Computed values

HSE06 on r2SCAN+rVV10 geometries gives NaNbO3 in Cc (remark: functionals give different space groups) a computed VBM–CBM gap of 4.3 eV. Experimentally, NaNbO3 (Pbcm) has an optical gap of 3.5 eV (at an unstated temperature, by electron energy-loss spectroscopy, on a polycrystal).
rev-vdW-DF2 predicts that the C2H2 adsorbate on an ε-TaN(10-11) slab with N termination has a ΔE_ZPE upon adsorption of 0.08 eV, a q_ads (Bader) of -1.24 e, a work function change upon adsorption at one adsorbate per 1.12 nm² of -0.05 eV and a largest harmonic frequency of the adsorbed species of 3055 cm^-1.